Computed values

DFT-PBEsol run on SrCa2Zr2Nb2O12 [R-3m] finished: volume = 13.7 Å³ per atom
r2SCAN+D3(BJ) run on 1T-tin(IV) selenide, sheared by +5.4% between the [1-100] and [0001] axes finished: lowest optical phonon at the zone centre (negative if imaginary) = 120.6 cm⁻¹
DFT-PBE run on tetragonal MnPV [P4/nmm, tetragonal] finished: lattice constant a = 3.462 Å, lattice constant c = 6.062 Å, density = 6.255 g/cm³, mean distance to the nearest neighbour = 2.364 Å, shortest distance from V to its first shell of neighbours = 2.401 Å, longest distance from V to its first shell of neighbours = 2.706 Å
DFT-PBEsol run on perovskite cesium cadmium fluoride finished: calculated band gap = 3.23 eV
DFT (r2SCAN) run on SSeW, 2D sheet finished: mean distance to the nearest neighbour = 2.449 Å, height between the outermost atoms = 3.394 Å, lattice constant a = 6.494 Å, lattice constant b = 11.24 Å, mean distance from the W site to its 6 nearest neighbours = 2.473 Å
DFT (LDA) run on cubic Co7Ge6Ti4 [Im-3m, cubic] (remark: doubtful: it includes the strain energy of another functional's geometry) finished: formation energy = -0.63 eV per atom
Stillinger-Weber (force field) run on Zn2SSe [P3m1], +1% uniaxial strain along [0001], other dimensions held finished: energy relative to the unstrained cell = 0.841 meV/atom, uniaxial stress, positive in tension = 1.232 GPa
DFT-PBE run on monoclinic CoGe2Ir [P2_1, monoclinic] (remark: without LO-TO splitting) finished: highest zone-center phonon = 285 cm⁻¹
MACE-MPA-0 (machine-learned potential) run on cubic LiH (lithium hydride) [Fm-3m, cubic] (remark: without LO-TO splitting) finished: highest zone-center phonon = 666 cm⁻¹; vs measured: highest zone-centre phonon = 592.4 cm⁻¹
DFT-PBE run on rutile manganese difluoride [P4_2/mnm, tetragonal] finished: density = 3.781 g/cm³, mean distance to the nearest neighbour = 2.125 Å, lattice constant a = 4.948 Å, lattice constant c = 3.334 Å, mean distance from the Mn site to its 6 nearest neighbours = 2.148 Å; vs measured: density = 3.891 g/cm³ (298 K), a = 4.873 Å (rutile)
DFT-PBE run on perovskite-type CMn4, -1% (111) biaxial strain (remark: doubtful) finished: volume = 10.6 Å³ per atom
PBE+U run on Ca4V3RuO12 [I4/mmm] finished: largest spin moment on one atom = 1.170 μB